Simulation summary

SrTi₂ZrO₆ (P4/mmm, tetragonal), at 8 GPa
functional: r²SCAN
remark: doubtful
magnetic moment per atom: 0.00 μB per atom

Ni₂Cu₃Al₅ (P4/mmm, tetragonal), strained +4.5% in shear between [001] and [100]
functional: r²SCAN
DOS within ~0.2 eV of EF: 0.214 states/eV per atom

Zr₂CN (Fmmm, orthorhombic)
functional: revTPSS
DOS within ~0.4 eV of EF: 0.230 states/eV per atom

Ta₉Mn₂Os₄ (Cmm2, orthorhombic)
functional: PBE
a: 13.86 Å
b-axis length: 13.89 Å
lattice parameter c: 5.074 Å

cubic perovskite CsZnF₃
functional: PBEsol
arithmetic mean of the Voigt and Reuss shear moduli: 35.64 GPa
Hill-averaged Young's modulus: 92.53 GPa
C11: 112.1 GPa
C12: 58.64 GPa
C44: 43.21 GPa

Ba₂ZrTiO₆ (Fm3̄m, cubic)
functional: WC
remark: doubtful
hole effective mass mh* harmonically averaged over directions: 1.183 m_0

CaNi2O4 (I41/a), +1.2% biaxial strain in the (001) plane
functional: PBEsol
magnetic moment per atom: 0.29 μB per atom

MgZnO₂ (P3m1, trigonal)
functional: PBE+D3(BJ)
theoretical minimum direct band gap: 1.503 eV
experiment: MgZnO2 (alloy, P63mc): band gap 4.5 eV (film)

Al₄AsPSb₂ (P1, triclinic)
functional: PW91
remark: doubtful
hole effective mass mh* harmonically averaged over directions: 0.368 m_0

Mn₂GaAlIn₂ (P4mm, tetragonal)
functional: r²SCAN
remark: not the ground state
heat of formation: -0.09 eV per atom

BaSrNb₄O₁₂ (P2/m, monoclinic)
functional: PBE0@PBE
theoretical minimum direct band gap: 6.352 eV
experiment: Ba0.5Sr0.5Nb2O6 (alloy, P4bm): smallest direct gap 4.4 eV (photoelectrolysis quantum efficiency)

In₃GaP₄ (P4̄3m, cubic)
functional: PET-OMAD-S (machine-learned potential)
atomic volume: 24.0 Å3/atom

AgAl (P-3m1)
functional: r2SCAN+rVV10
DOS within ~0.2 eV of EF: 0.255 states/eV per atom

alpha-cristobalite SiO₂ (P4₁2₁2, tetragonal)
functional: LDA
theoretical minimum direct band gap: 5.510 eV
experiment: SiO2 (P42/mnm): optical gap 8.75 eV (single crystal, 290 K, optical absorption threshold)

VWN₂ (P3̄m1, trigonal)
functional: MACE-MPA-0 (machine-learned potential)
arithmetic mean of the Voigt and Reuss shear moduli: 162.0 GPa
Hill-averaged Young's modulus: 425.5 GPa
C11: 577.3 GPa
C12: 310.2 GPa
C13: 232.3 GPa
C33: 719.3 GPa

WMoSe4 (P-3m1), at 3 GPa
functional: LDA
theoretical minimum direct band gap: 1.345 eV
experiment: WMoSe4 (alloy, P63/mmc) at ambient pressure: smallest direct gap 1.6 eV (80 K, reflectance)